First-principles data

Zr2Co2NiIr (C2/m) / MGGAC / density of states N(E) averaged over approximately EF ± 0.2 eV 1.156 states/eV per atom
Gd3 K1 Na2 S6 (C2/m, No. 12) / GGA-PBEsol / density 4.365 g/cm^3 / average distance from each atom to its closest neighbor 2.795 Å / lattice parameter a 6.941 Å / cell length b 12.02 Å / cell length c 7.214 Å / angle β between the conventional lattice vectors a and c 108.7 degrees
At3 Ca1 Na1 (P6_3/mmc, No. 194), at p = 3 GPa / rev-vdW-DF2 / volume per atom 39.8 Å^3/atom
Pd2 Sc1 Zn1 (P4/mmm, No. 123) / PET-OMat-S (machine-learned potential) (remark: without LO-TO splitting) / highest phonon wavenumber at q = 0 (without LO–TO splitting) 213 cm^-1
Pd5 Rh1 (P4/mmm, No. 123), -1% biaxial strain parallel to (100) / r²SCAN (remark: without LO-TO splitting) / highest phonon wavenumber at q = 0 (without LO–TO splitting) 230 cm^-1
MgScNiCu (F-43m) / HSE (remark: doubtful: it includes the strain energy of another functional's geometry) / heat of formation -0.26 eV atom⁻¹
B3 In1 N3 P1 (R3m, No. 160) / PET-OMat-S (machine-learned potential) (remark: without LO-TO splitting) / highest phonon wavenumber at q = 0 (without LO–TO splitting) 1217 cm^-1
Be1 S2 Se2 Zn3 (Pm, No. 6) / GGA-PBEsol / volume per atom 19.4 Å^3/atom
Ag2 Al3 Sr1 (P6/mmm, No. 191) / MS2 (remark: doubtful: it includes the strain energy of another functional's geometry) / heat of formation -0.29 eV atom⁻¹
Cl4 Cs3 Fr3 H2 (C2/m, No. 12) / r²SCAN / density 4.093 g/cm^3 / average distance from each atom to its closest neighbor 3.403 Å / lattice parameter a 25.43 Å / cell length b 4.863 Å / cell length c 8.424 Å / angle β between the conventional lattice vectors a and c 109.3 degrees
Bi1 O1 S2 Sb1 (P4/nmm, No. 129), +3% biaxial strain parallel to (001) / rVV10 / strain energy 19.62 meV/atom / average of the two in-plane principal stresses (tension taken as positive) 4.545 GPa
Al1 Cu2 In1 Pt2 Ti2 (P-4m2, No. 115) / MACE-MPA-0 (machine-learned potential) (remark: without LO-TO splitting) / highest phonon wavenumber at q = 0 (without LO–TO splitting) 301 cm^-1
YBaCuFeO5 (P4mm), +1% uniaxial strain along [001] / GGA-PBEsol (remark: not the ground state) / volume per atom 12.4 Å^3/atom
Mg2Cd2S3Te (Cmmm) / GGA-PBEsol / heat of formation -0.83 eV atom⁻¹
Cs3Rb2LiSb2 (R-3m) / SevenNet-0+D3(BJ) (machine-learned potential) / G_Hill 4.68 GPa / polycrystalline Young's modulus (Hill) 12.05 GPa / elastic stiffness coefficient c11 18.81 GPa / elastic stiffness coefficient c12 9.62 GPa / elastic stiffness coefficient c13 2.50 GPa / elastic stiffness coefficient c33 18.78 GPa
ilmenite lithium niobate, (11-20) in-plane biaxial strain of +2%, no out-of-plane cell relaxation / GGA-PBEsol / frequency of the lowest Γ-point optical mode (negative values denote imaginary frequencies) 128.2 cm^-1
Bi4 S3 Se1 Te2 (R3m, No. 160) / r²SCAN+D3(BJ) / directionally averaged hole effective mass (harmonic mean) 0.666 m_0
tritin tetroxide (P2_1/c, No. 14), +2.4% biaxial strain parallel to (100) / r²SCAN+rVV10 / frequency of the lowest Γ-point optical mode (negative values denote imaginary frequencies) 76.78 cm^-1
rock salt strontium oxide (Fm-3m, No. 225), uniaxial [110] strain of +1%, laterally clamped / DD-PBE0 / calculated lowest direct band-gap energy E_dir 5.664 eV [experiment: SrO (Fm-3m): smallest direct gap 5.79 eV (at X, at an unstated temperature, by optical measurements, on a single crystal)]
B8 barium oxide, +2.4% [1-100] uniaxial strain / rigid-ion Morse (force field) / frequency of the lowest Γ-point optical mode (negative values denote imaginary frequencies) 83.26 cm^-1
Nb1 Si2 Ti1 (Pmc2_1, No. 26) / GGA-PBEsol (remark: without LO-TO splitting) / highest phonon wavenumber at q = 0 (without LO–TO splitting) 459 cm^-1
Ag1 Li1 Se3 Si1 Te1 Zn1 (P1, No. 1) / HSE / calculated lowest direct band-gap energy E_dir 1.877 eV
Au1 Nb7 (P4/mmm, No. 123) / mBEEF / density of states N(E) averaged over approximately EF ± 0.2 eV 0.839 states/eV per atom
F6 In2 Zr1 (C2/m, No. 12) / GGA-PBEsol / frequency of the lowest Γ-point optical mode (negative values denote imaginary frequencies) 34.02 cm^-1 / ε∞ (isotropic average) 3.340 / n_avg (long-wavelength limit, mean over directions) 1.828